Computed values

formula	space group	system	lab value	functional	remark	result
O3RhSc	Pnma	-	-	r2SCAN	-	energy separation between the two highest valence bands 0.00 eV
ZnTeO4	P2/c	-	-	r2SCAN	-	hole effective mass at 7° from the c* axis 1.6 m_e; hole effective mass at 7 degrees from the crystallographic a direction 2.7 m_e; hole mass along the b-axis 4.2 m_e
MnP2RhSr	I-4m2	-	-	r2SCAN	metallic, and in good metals electrons carry most of the heat	K/G 1.92; longitudinal wave velocity 4.80 km/s; transverse acoustic velocity 2.66 km/s; mean acoustic wave velocity 2.96 km/s; T_Debye 334 K; amorphous limit of the lattice thermal conductivity 0.81 W/(m K)
BaCo2O8P2	R-3	-	volume = 12.15 Å³/atom (298 K, diffraction)	r2SCAN+U	-	average volume per atom 12 Å3/atom
CaAl4S7	Pmn21	-	-	r2SCAN	-	mean net atomic charge of Ca from Bader analysis 1.60 e; mean net atomic charge of Al from Bader analysis 2.35 e; mean net atomic charge of S from Bader analysis -1.57 e
Al2AuTi3	Cmmm	-	-	r2SCAN	-	mean net atomic charge of Ti from Bader analysis 0.98 e; mean net atomic charge of Au from Bader analysis -2.57 e; mean net atomic charge of Al from Bader analysis -0.19 e
Ca5Ir19P12	P-62m	-	-	r2SCAN	-	unscreened plasma frequency 1.18 eV; r.m.s. Fermi speed 1.48 ×10⁵ m/s; ρ·λ 60.2 ×10⁻¹⁶ Ω m²; smallest intraband plasma frequency 0.95 eV; maximum plasma frequency 1.55 eV; ρλ along the most favorable axis 35.1 ×10⁻¹⁶ Ω m²
K2NpTe4Y	P2/m	237Np Mössbauer resonance	-	r2SCAN+rVV10	-	isomer shift (IS) at the Np site relative to NpAl2 24 mm/s